MACE-MPA-0 (machine-learned potential) gives Ti2ZrHfO8 [I-4, No. 82] (+0.5% biaxial strain parallel to (001)) an atomic volume of 11.1 Å3/atom. GGA-PBE predicts that CeAg2As2 [P-3m1, No. 164] (-0.5% biaxial strain parallel to (10-10)) has an atomic volume of 22.3 Å3/atom. PET-OMAD-S (machine-learned potential) gives Pb2ZrSnO6 [R3m] (at 7.5 GPa) an atomic volume of 13.4 Å3/atom. GGA-PBE predicts that NiCo2Cu [I4/mmm, No. 139] has an atomic volume of 11.2 Å3/atom. GFN1-xTB (tight binding) gives Ge2Sn [P-3m1, No. 164] an atomic volume of 27.0 Å3/atom. PET-OMat-S (machine-learned potential) predicts that SiCoGe [P-62m, No. 189] has an atomic volume of 13.9 Å3/atom. MACE-MPA-0+D3(BJ) (machine-learned potential) predicts that cubic perovskite LaScO3 [Pm-3m] has an atomic volume of 13.2 Å3/atom. As measured, LaScO3 (Pnma) has a volume of 13.31 Å³/atom (diffraction). optB88-vdW predicts that Bi2Te3-type In2Te3 [R-3m] has an atomic volume of 32.5 Å3/atom. Experimentally, In2Te3 (F-43m) has a volume of 35.18 Å³/atom (diffraction).